Simulation summary

Compound, Space group, System, Theory, Remark, ΔEf [eV/atom], experiment
SbPTe3, C2/m, -, MS0, doubtful: it includes the strain energy of another functional's geometry, 0.09, -
PdHf₂Cr, #225, -, RPA@PBEsol, doubtful: it includes the strain energy of another functional's geometry, -0.25, -
uranium antimonide, #194, starting model isostructural with NiAs, MS0, -, 0.15, "USb (Fm-3m): formation enthalpy = -138.1 kJ/mol (298.15 K, National Bureau of Standards selected thermochemical value)"
ordered CdTe₀.₇₅S₀.₂₅, #221, -, DFT (PBEsol), -, -0.26, -